WZ indium(III) phosphide / HSE06 / calculated E_g^dir 1.44 eV / density 4.71 g cm⁻³ / decomposition energy ΔE_d (compound minus competing phases) -255 meV/atom; vs observed: InP (P63mc): band gap 1.42 eV (nanostructure, 300 K, photoluminescence); InP (cubic, F-43m): density 4.79 g/cm³
GaLiN (space group P3̄m1) / a calculation of effective masses (r²SCAN on HSE06's structure, without spin-orbit coupling) / average effective mass of holes with the r²SCAN functional 0.59 mₑ / DOS effective mass of electrons m_de 0.93 mₑ / m*_e along the lightest axis 0.37 mₑ / effective electron mass m_n* in the direction of largest mass 0.44 mₑ / splitting between the lowest and next conduction bands at the conduction band minimum 3.44 eV / hole density-of-states effective mass 2.46 mₑ